Calculated properties

Q: What does LDA give for rock-salt PbTe (Fm-3m)?
A: The calculated band gap is 0.56 eV.
In the lab, PbTe (Fm-3m) shows a band gap of 0.29 eV (bulk).

Task: estimate the GW (G₀W₀@PBE) result for rock-salt strontium monotelluride (No. 225) (biaxially strained by +1.6% in the (001) plane).
Answer: calculated band gap 2.76 eV
As measured, unstrained SrTe (Fm-3m) has a smallest direct gap of 3.6 eV (optical spectroscopy).

Q: What does RPBE give for 21R-carborundum (biaxially strained by -2% in the (0001) plane)?
A: The calculated band gap is 1.77 eV.
As measured, unstrained SiC (21R, R3m) has a band gap of 2.86 eV (exciton energy gap, at 4.2 or 6 K).

Q: What does GGA-PBE give for TaSc3O7 (No. 20)?
A: The calculated band gap is 3.49 eV.

Q: What does LDA give for GeSnO4 (No. 65)?
A: The calculated band gap is 0.65 eV.

Q: What does GGA-PBE give for Ti2Hf2C3N (No. 160) (+0.8% strain applied along the [1-100] axis)?
A: The calculated band gap is 0.00 eV.

Q: What does HSE06@PBE give for ZrAl6SrO12 (No. 5)?
A: The calculated band gap is 5.31 eV.

Q: What does LAK give for Hf2MgO5 (No. 63) (uniaxially strained by -2.4% along [010], zero transverse strain)?
A: The calculated band gap is 5.71 eV.

Task: estimate the r2SCAN+rVV10 result for NiGeSe2 (No. 99) (lattice parameters set to PbGeSe2 values).
Answer: calculated band gap 0.00 eV

Q: What does GW (G₀W₀@LDA) give for InAlSb2 (P-4m2)?
A: The calculated band gap is 0.98 eV.

Task: estimate the HSE06@PBE result for Sn2Ge2SSe3 (Pm).
Answer: calculated band gap 1.01 eV

Q: What does GGA-PBE give for GaSc3N4 (No. 123) (lattice parameters set to Sc3InN4 values)?
A: The calculated band gap is 0.37 eV.

Q: What does HSE give for ZnMnS2 (No. 8)?
A: The calculated band gap is 3.01 eV.

Q: What does HSE06@PBE give for a sheet of Mo2SSe3?
A: The calculated band gap is 1.93 eV.

Q: What does LDA give for MnTiPb2O6 (No. 123) (-2.4% strain applied along the [110] axis)?
A: The calculated band gap is 0.00 eV.

Task: estimate the BLYP result for VNbTi2N4 (No. 160) (biaxially strained by +3% in the (10-10) plane).
Answer: calculated band gap 0.00 eV